Computed values

C13H10N4O5 in C2, at p = 2 GPa | rVV10 | volume: 8.8 Å³ per atom [measured: C13H10N4O5 (C2) at ambient pressure: volume = 9.89 Å³/atom (120 K, diffraction)]
Ba3Al2In4 in C2/m | DFT-HSE06 | volume: 32.4 Å³ per atom
alpha-Na2CO3 | DFT-PBEsol | volume: 12.3 Å³ per atom [measured: Na2CO3 (C2/m): volume = 11.52 Å³/atom (diffraction)]
calcium antimonide CaSb in P63/mmc, +1.5% biaxial strain parallel to (0001) | SG4 (remark: doubtful: the k-mesh, or the interpolation on it, may be too coarse) | volume: 32.4 Å³ per atom
Hf2TiSiO8 in P2/m | MS-B86bl | volume: 11.0 Å³ per atom
Ag-Cu-Ni-Sn compound AgCu4NiSn2 in Pm | PET-OMat-S (machine-learned potential) | volume: 15.0 Å³ per atom
palladium gold antimonide PdAuSb2 in P-3m1, at p = 2 GPa | DFT (LDA) | volume: 20.8 Å³ per atom
Mn-Fe-Pd compound MnFe5Pd2 in Pmmm | DFT-r2SCAN | volume: 13.2 Å³ per atom
Li-V-Pt-Hg compound LiVPtHg in F-43m | r2SCAN+rVV10 | volume: 15.0 Å³ per atom
Au2Cu2O3 in I41/amd | DFT-r2SCAN | volume: 13.4 Å³ per atom
Nb-Al compound Nb3Al4 in I4/mmm | DFT-r2SCAN | volume: 16.8 Å³ per atom
ZnAs2Te in R3m, -0.5% biaxial strain parallel to (0001) | DFT (LDA) | volume: 24.4 Å³ per atom
copper aluminum tin selenide CuAlSnSe4 in I-4 | DFT-PBEsol | volume: 24.3 Å³ per atom
Li-Cu-Ag-Zn compound LiCuAg3Zn4 in Imm2 | DFT-r2SCAN | volume: 14.7 Å³ per atom
gallium aluminum arsenide Ga3Al2As5 in I-4m2 | GFN1-xTB (tight binding) | volume: 23.1 Å³ per atom
cadmium copper magnesium oxide CdCuMg2O4 in Pmm2 | rev-vdW-DF2 | volume: 12.1 Å³ per atom
Ag-Cu compound Ag9Cu in C2/m | PET-OMat-S (machine-learned potential) | volume: 17.3 Å³ per atom
lead cadmium sulfide PbCd3S4 in Cm | DFT-r2SCAN | volume: 27.0 Å³ per atom
SrCaIrRh3 in R3m, +3% biaxial strain in the (11-20) plane | PET-MAD-S 1.6 (machine-learned potential) | volume: 18.9 Å³ per atom
Co4Ga3Al in R-3m, at 6 GPa | DFT-PBEsol | volume: 11.1 Å³ per atom
LaTiP2 in R-3m | DFT-PBEsol | volume: 19.9 Å³ per atom
mercury chromium oxide HgCr2O4 in I41/amd, -3% biaxial strain parallel to (100) | PET-OMat-S (machine-learned potential) | volume: 12.0 Å³ per atom [measured: unstrained HgCr2O4 (Fd-3m): volume = 11.53 Å³/atom (293 K, diffraction)]
RuO4 in C2/c, -0.75% uniaxial strain along [100] | r2SCAN+D3(BJ) | volume: 14.5 Å³ per atom
cubic antiperovskite Ca3SnO | PBE0 | volume: 22.6 Å³ per atom [measured: volume = 22.59 Å³/atom (diffraction)]